First-principles data

We ran GFN1-xTB (tight binding) on ordered Ge0.9Sn0.1 in R3m and found that its density of states within about 0.4 eV of the Fermi energy is 0.076 states/eV per atom.
Experiment gives Ga1.5Al0.5O3 (alloy, monoclinic beta, C2/m) a band gap of 5.15 eV (film, XPS energy loss onset). We ran HSE06@PBE on an In_Ga center (site 3 of 3) in ordered Ga1.5Al0.5O3 in Cm (1 of 9 replaced) and found that its theoretical widest gap in the density of states around EF is 4.182 eV and its theoretical gap between the highest occupied and lowest unoccupied levels is 4.182 eV.